Calculated properties

| compound | space group | system | theory | result | measured |
|---|---|---|---|---|---|
| MgWO4 | I41/a | - | r²SCAN | softest optical mode frequency at q = 0 (negative if unstable) 84.48 cm⁻¹; mean high-frequency relative permittivity 3.993; long-wavelength index of refraction (isotropic average) 1.998; refractive index difference n$_e$ − n$_o$ 0.009 | MgWO4 (P2/c): refractive index = 2.0478 (at 633 nm, middle principal value, prism coupler) |
| B4P3Sb | Amm2 | +1.5% uniaxial strain along [001], other dimensions held | GGA-PBEsol | elastic strain energy 2.557 meV atom⁻¹; uniaxial stress (tension positive) 4.282 GPa | - |